Computed values

| crystal | symmetry | case | lab value | method | remark | result |
|---|---|---|---|---|---|---|
| SrGa2AsPO7 | R3 | - | - | HSE06 hybrid DFT | - | computed Eg^dir 5.025 eV |
| Ca2 Nb2 O7 | C2/m | -2% (001) biaxial strain | - | r2SCAN meta-GGA | doubtful | hole effective mass (harmonic mean over directions) 1.875 m_0 |
| Li2SnTe3 | Imm2 | - | - | PET-OMAD-S+D3(BJ) (machine-learned potential) | without LO-TO splitting | highest-frequency Γ mode without LO–TO splitting 391 cm⁻¹ |
| O6 Ta2 Ti1 | C2/m | C2/m ordering, 33% unlike pairs | - | MACE-MPA-0 (machine-learned potential) | - | total energy with respect to the C2/m configuration with 67% unlike-atom pairs 1.488 meV per atom |
| Ge1 La6 Pb2 | Amm2 | - | - | HSE06 hybrid DFT | - | mean atomic volume 32.7 Å3/atom |
| Cd1 F4 Pb1 | P4/mmm | - | - | r2SCAN meta-GGA | - | formation energy from the elements -2.52 eV atom⁻¹ |
| HfZr4In | Cmmm | - | - | r2SCAN meta-GGA | - | computed energy band gap 0.00 eV |
| C1 F5 N1 S2 | P1̄ | - | volume 15.72 Å³/atom (diffraction) | r2SCAN+D3(BJ) | doubtful: two programs disagree under rev-vdW-DF2 | mean atomic volume 14.3 Å3/atom |
| Nb2SSeTe2 | P3m1 | P3m1 order with 8% unlike pairs | - | vdW-DF3-opt1 | - | computed energy band gap 0.00 eV |
| Mn4 Nb1 Ti3 | Pmmm | - | - | DFT (PBEsol) | - | DOS near EF (about ±0.4 eV) 1.040 states/eV per atom; configurational energy (Fmmm ordering taken as zero) 4.248 meV per atom |
| Al1 As2 Ga1 In2 Sb2 | Cm | uniaxial strain ∥ [001]: -1.6% | - | LAK | - | computed energy band gap 0.69 eV |
| Sn6Ge5Si5 | P3m1 | -1% biaxial strain in the (0001) plane | - | GFN1-xTB (tight binding) | - | energy relative to the unstrained structure 1.861 meV per atom; mean in-plane stress σ∥ (positive = tensile) -1.115 GPa |